Simulation summary

When layered LiCoO2 is calculated with revPBE, the c33 is 208 GPa, the c44 is 47.1 GPa and the c66 is 118 GPa. We ran HSE06+D3 on LaNiC2 (Amm2, no. 38) and found that its formation enthalpy is -0.33 eV/atom. We ran AM05 on Fe2Ge3 (P-4c2, no. 116) and found that its magnetic moment per atom is 0.00 μB per atom. In the lab, Cs2ZnGe3Te8 (P212121) shows a volume of 35.86 Å³/atom (293 K, diffraction). We ran r2SCAN0 on Cs2ZnGe3Te8 (P212121, no. 19) and found that its mean atomic volume is 38.2 Å^3/atom. We ran r2SCANh on Rb2ZrF6 (P-3m1, no. 164) and found that its theoretical band gap is 8.78 eV. Experiment gives TiPd3 (P63/mmc) a formation enthalpy of -260 kJ/mol. We ran DFT-PBEsol on D024 TiPd3 (P63/mmc, no. 194) and found that its formation enthalpy is -0.68 eV/atom. We ran B3LYP on rutile ZnF2 (remark: the highest polar mode's) and found that its TO(Γ) frequency is 357 cm-1. When Mn3Al2Si3O12 (Ia-3d) is measured, the shear modulus is 96.3 GPa (Brillouin scattering), the Poisson's ratio is 0.274 (garnet, 298 K, Hill average from single-crystal constants, resonance), the C11 is 309.5 GPa (spessartite, garnet, single crystal, 298 K, 95 mol% spessartite) and the C12 is 113.5 GPa (spessartite, garnet, single crystal, 298 K, 95 mol% spessartite). We ran DFT (r2SCAN) on spessartine (Mn3Al2Si3O12) and found that its effective isotropic shear modulus μ is 93.5 GPa, its isotropic Young's modulus is 239 GPa, its Poisson's ratio of a randomly oriented polycrystal is 0.277, its c11 is 307 GPa, its c12 is 114 GPa and its c13 is 114 GPa.